formula  space group  experimental value  theory  optical anisotropy Δn  refractive index (RI)
Hf3O3N2  Cmcm  -  r2SCANh, of the electrons alone, at long wavelengths  0.188  2.181
SrLaAlHfO6  R3  -  r2SCAN, of the electrons alone, at long wavelengths  0.037  2.053
SrB2O4  Pccn  SrB2O4 (Pbcn): refractive index = 1.65 (powder, at 589 nm, middle principal value, grain immersion)  r2SCAN, of the electrons alone, at long wavelengths  0.094  1.649
WMoO6  P-1  -  r2SCAN, of the electrons alone, at long wavelengths  0.366  2.324
protoenstatite (MgSiO3)  -  size of the birefringence = 0.01 (protoenstatite, at 589 nm); MgSiO3 (enstatite): refractive index = 1.66 (at 589 nm, single listed value)  r2SCAN, of the electrons alone, at long wavelengths  0.004  1.638
MgGaON  Pca21  -  r2SCANh, of the electrons alone, at long wavelengths  0.102  1.966
chalcopyrite MgSiN2  -  -  r2SCAN, of the electrons alone, at long wavelengths  0.065  2.038
neodymium zirconium oxide (Nd2Zr3O9)  P-1  -  r2SCAN, of the electrons alone, at long wavelengths  0.030  2.136
Ra4Ba2Hf5TiO18  C2/m  -  r2SCAN, of the electrons alone, at long wavelengths  0.002  2.148
actinium aluminum nitride (AcAl2N3)  Cmc21  -  r2SCAN, of the electrons alone, at long wavelengths  0.120  2.383
LaSiN2F  C2221  -  r2SCANh, of the electrons alone, at long wavelengths  0.113  2.068
TiB2O5  Amm2  -  r2SCANh, of the electrons alone, at long wavelengths  0.130  1.761
Na3SnCl7  Cm  -  r2SCAN, of the electrons alone, at long wavelengths  0.012  1.568
Mg2TaN3  Cmc21  -  r2SCAN, of the electrons alone, at long wavelengths  0.084  2.212
uranium tungsten oxide (UWO6)  P21  -  r2SCAN+U, of the electrons alone, at long wavelengths  0.087  2.256
lanthanum bismuth iron oxide (LaBiFe2O6)  R3  -  HSE06, on the structure from r2SCAN+U, of the electrons alone, at long wavelengths  0.112  2.423
nickel hafnium oxide (NiHfO3)  R3c  -  HSE06, on the structure from r2SCAN+U, of the electrons alone, at long wavelengths  0.021  2.070
Ti2PoO6  C2/c  -  r2SCANh, of the electrons alone, at long wavelengths  0.097  2.441
CaMn(CO3)2  P-3  CaMn(CO3)2 (kutnahorite, R-3): size of the birefringence = 0.19 (at 589 nm); CaMn(CO3)2 (kutnohorite, R-3): refractive index = 1.535 (at 589 nm, along c)  HSE06, on the structure from r2SCAN+U, of the electrons alone, at long wavelengths  0.148  1.621
triclinic CuWO4  -  -  HSE06, on the structure from r2SCAN+U, of the electrons alone, at long wavelengths  0.264  2.208
MgSb2S4  R-3m  -  r2SCAN, of the electrons alone, at long wavelengths  0.712  3.221
beta-NaFeO2  -  -  PBEsol+U, of the electrons alone, at long wavelengths  0.080  2.073
NaBaMgGaSe4  I-4  -  r2SCAN, of the electrons alone, at long wavelengths  0.047  2.241
B2P2O7F2  P1  -  r2SCAN, of the electrons alone, at long wavelengths  0.055  1.522
gallium oxide (Ga2O3)  Cmc21  Ga2O3 (C2/m): refractive index = 1.93  r2SCAN, of the electrons alone, at long wavelengths  0.054  1.736
Sr2SF2  P-3m1  -  PBE0, of the electrons alone, at long wavelengths  0.067  1.718
LiSrAsO4  P31c  -  r2SCAN, of the electrons alone, at long wavelengths  0.017  1.684
TmY7Ac8O24  P-1  -  r2SCAN, of the electrons alone, at long wavelengths  0.038  2.033
post-aragonite BaCO3  -  BaCO3 (Pnma): refractive index = 1.6 (pigment); BaCO3 (witherite, Pnma): size of the birefringence = 0.148 (single crystal, at 589 nm)  HSE06, of the electrons alone, at long wavelengths  0.166  1.712
rubidium platinum arsenide (Rb2PtAs2)  Cmcm  -  r2SCAN, of the electrons alone, at long wavelengths  0.768  2.721
HfNbO3N  P21  -  HSE06, of the electrons alone, at long wavelengths  0.162  2.429
NaScTi2O6  R3  -  PBE0, of the electrons alone, at long wavelengths  0.175  2.080